Computed values

[PBEsol] D03 Fe3Ga (space group Fm-3m): formation energy per atom = -0.13 eV per atom
[PBEsol] tetragonal ordered Hf₀.₅Ti₀.₅O₂ (space group #119): formation energy per atom = -3.28 eV per atom; vs measured: HfTiO4 (orthorhombic alpha-PbO2 type, disordered, Pbcn): formation enthalpy = -2034 kJ/mol (powder, 298 K, oxide-melt solution calorimetry with tabulated oxide enthalpies)
[PET-MAD-S 1.6 (machine-learned potential)] trigonal PtSTe (space group #156), atomically thin sheet, 1 monolayer (remark: doubtful: it includes the strain energy of another functional's geometry): formation energy per atom = -0.35 eV per atom
[PBE+D3] rhombohedral lithium aluminum disulfide (space group #160) (remark: doubtful: it includes the strain energy of another functional's geometry): formation energy per atom = -1.27 eV per atom
[LDA] monoclinic ScYO₃ (space group #8) (remark: doubtful: it includes the strain energy of another functional's geometry): formation energy per atom = -3.83 eV per atom
[r2SCAN+rVV10] Pt2GeSi (space group P21/m): formation energy per atom = -0.58 eV per atom
[PBEsol] trigonal YSc₂N₃ (space group #164): formation energy per atom = -1.98 eV per atom
[LDA] monoclinic CdPbSnS₃ (space group #6) (remark: doubtful: it includes the strain energy of another functional's geometry): formation energy per atom = -0.51 eV per atom
[PBE] monoclinic TaNO (space group #12) (remark: doubtful: it includes the strain energy of another functional's geometry): formation energy per atom = -2.04 eV per atom
[r²SCAN] B20 cobalt monosilicide (space group #198): formation energy per atom = -0.49 eV per atom; vs measured: formation enthalpy = -100 kJ/mol (298 K)
[LDA] tetragonal Mg₂ZnAs₂P₄ (space group #111): formation energy per atom = -0.03 eV per atom
[PBE+D3(BJ)] monoclinic ordered Ta₀.₅Nb₀.₅SSe (space group #12): formation energy per atom = -0.96 eV per atom